Computed values

B6La (111) surface (Pm-3m), d_slab = 4.8 Å by RPBE+D3 => theoretical direct band gap 0.386 eV
MgO4Zn3 (Cm) by PBE => theoretical energy gap 1.4 eV; vs lab value: Mg0.25Zn0.75O (alloy, wurtzite, P63mc): band gap = 3.8 eV (film, 300 K, optical absorption)